1. Ba2Pt (space group Pnma, no. 62): DFT (r2SCAN) heat of formation -0.72 eV per atom
2. CuScS2 (space group P3m1, no. 156): r2SCAN+rVV10 heat of formation -1.50 eV per atom
3. VO(AsO4) (space group P4/n): DFT (r2SCAN) heat of formation -1.86 eV per atom
4. ThNiCuGe2 (space group I-4m2, no. 119): DFT (r2SCAN) heat of formation -0.63 eV per atom
5. Ni7Cd2B7 (space group Pmmn): DFT (r2SCAN) heat of formation -0.20 eV per atom
6. CsAc2Ag5Sn (space group P-6m2, no. 187): DFT (r2SCAN) heat of formation -0.31 eV per atom
7. K2GeTeO6 (space group R3, no. 146): DFT (r2SCAN) heat of formation -1.65 eV per atom
8. NdZnON (space group P63mc, no. 186): DFT (r2SCAN) heat of formation -1.62 eV per atom
9. ordered Ba1.5Sr0.5MgTeO6 (space group R3m, no. 160): hybrid DFT (HSE06) heat of formation -2.33 eV per atom
10. Th2N3H (space group P3m1, no. 156): r2SCAN+rVV10 heat of formation -1.55 eV per atom
11. tetragonal CsPb2Cl5: r2SCAN+rVV10 heat of formation -1.71 eV per atom
12. TlCoS2 (space group R-3m, no. 166): r2SCAN+rVV10 heat of formation -0.43 eV per atom
13. KW2As2 (space group I4/mmm, no. 139): DFT (r2SCAN) heat of formation -0.23 eV per atom
14. Ba3PbNd8Pd4O20 (space group Pnc2, no. 30): hybrid DFT (HSE06) heat of formation -2.59 eV per atom
15. Ga3Al2Ge3Te4 (space group Pmn21): r2SCAN+rVV10 heat of formation -0.27 eV per atom
16. ZrGe2N4 (space group P-3m1, no. 164): r2SCAN+rVV10 heat of formation -0.68 eV per atom
17. NpPd2Si2 (space group I4/mmm, no. 139): DFT (r2SCAN) heat of formation -0.84 eV per atom
18. NbRuP (space group Pnma, no. 62): DFT (r2SCAN) heat of formation -0.93 eV per atom
19. Ag11Sb (space group Cmcm, no. 63): DFT (r2SCAN) heat of formation 0.02 eV per atom
20. BaSrFe2O6 (space group R-3m): r2SCAN+U heat of formation -2.19 eV per atom
21. Ti2CCl2 (space group R-3m): rev-vdW-DF2 heat of formation -1.55 eV per atom
22. CaNd2N2Se (space group P63/mmc, no. 194): DFT (r2SCAN) heat of formation -1.68 eV per atom
23. Ba5Si3 (space group I4/mcm, no. 140): r2SCAN+rVV10 heat of formation -0.47 eV per atom [measured: Ba5Si3 (P4/ncc): formation enthalpy = -339.2 kJ/mol (powder, Knudsen effusion vapour pressures)]
24. NiAs-type RhTe: DFT (r2SCAN) heat of formation -0.34 eV per atom
25. FeBr3 (space group R-3): r2SCAN+rVV10 heat of formation -0.68 eV per atom [measured: formation enthalpy = -265.9 kJ/mol (298 K)]
26. ZnS2O6F2 (space group I-4): DFT (r2SCAN) heat of formation -1.59 eV per atom
27. TmMgPt (space group P-62m, no. 189): DFT (r2SCAN) heat of formation -1.05 eV per atom
28. ScGaS3 (space group Cmc21): r2SCAN+rVV10 heat of formation -1.50 eV per atom
29. Pd4PtSbP (space group P4/mmm, no. 123): DFT (r2SCAN) heat of formation -0.44 eV per atom
30. PdAc2O4 (space group I4/mmm, no. 139): DFT (r2SCAN) heat of formation -2.77 eV per atom
31. Na2Ba2UO2S4 (space group P-1, no. 2): DFT (r2SCAN) heat of formation -2.33 eV per atom
32. ZnTh2N2 (space group I4/mmm): DFT (r2SCAN) heat of formation -1.34 eV per atom